Ba2OTe (space group P4/nmm), on the lattice of Sr2OTe by SCAN → computed band gap E_g 1.8 eV [experiment: unstrained Ba2OTe (P4/nmm): band gap = 2.93 eV (single crystal, optical absorption edge)]
BaCu2P4 (space group I4/mmm) by PBEsol → computed band gap E_g 0.0 eV
PdP2 (space group No. 15) by evGW0@r²SCAN → computed band gap E_g 0.6 eV [experiment: band gap = 0.65 eV]
CuGa3As2Se2 (space group No. 115), on the lattice of CuAl3As2Se2 by N12-SX → computed band gap E_g 1.0 eV
YSc2Ga3N6 (space group P-3m1), on the lattice of YSc2Al3N6 by rMS-RPBEl → computed band gap E_g 0.6 eV
Ta2Si (space group No. 140), -2.4% biaxial strain in the (110) plane by PBEsol → computed band gap E_g 0.0 eV [experiment: unstrained Ta2Si (I4/mcm): band gap = 0 eV (metallic, no gap)]
Ca4SnAs (space group No. 123) by HISS → computed band gap E_g 0.0 eV
Sr2LaFeRu2O9 (space group P-3m1) by r²SCAN → computed band gap E_g 0.0 eV
CB4Cl6O (space group R3m), at 1.5 GPa by DD-RSH-CAM → computed band gap E_g 7.1 eV
Ir2CuPtAl4 (space group No. 21) by TPSS → computed band gap E_g 0.0 eV
ordered Ba0.5Ca0.5Mg2SbBi (space group No. 8) by HSE06 → computed band gap E_g 1.3 eV
ordered BaS0.5Se0.5 (space group No. 166), -2.4% uniaxial strain along [0001], other dimensions held by HLE16 → computed band gap E_g 3.4 eV
Te2Se (space group P63mc), at 3 GPa by BEEF-vdW → computed band gap E_g 0.3 eV
CaO3 (space group No. 41), +0.5% biaxial strain in the (001) plane by PBEsol → computed band gap E_g 2.3 eV
low-cristobalite GaPO4 by HSE06 → computed band gap E_g 6.6 eV [experiment: GaPO4 (P3121): band gap = 7.1 eV]
CrCdInF6 (space group P312) by HSE06 → computed band gap E_g 4.3 eV
NaLuO2 (space group No. 194) by PBEsol0 → computed band gap E_g 5.9 eV
β-GaN, +1.5% shear strain between [110] and [001] by PBEsol+D3(BJ) → computed band gap E_g 1.8 eV [experiment: unstrained GaN (zincblende, F-43m): band gap = 3.23 eV (direct, modulated photoreflectance)]
InAl4N2As3 (space group No. 160), on the lattice of InGa4N2As3 by vdW-DF-cx → computed band gap E_g 0.0 eV
NaBe4As3 (space group No. 123) by evGW@r²SCAN → computed band gap E_g 1.0 eV
AgSn2 (space group No. 140) by PBEsol+SOC → computed band gap E_g 0.0 eV
Cs2PdH4 (space group No. 136), +1.2% uniaxial strain along [001] by HSE06 → computed band gap E_g 4.2 eV
ordered Sc2Se1.75S1.25 (space group No. 5) by BEEF-vdW → computed band gap E_g 0.8 eV
ordered BeSn0.5Si0.5As2 (space group No. 82), -1.6% biaxial strain in the (110) plane by evGW0@r²SCAN → computed band gap E_g 1.3 eV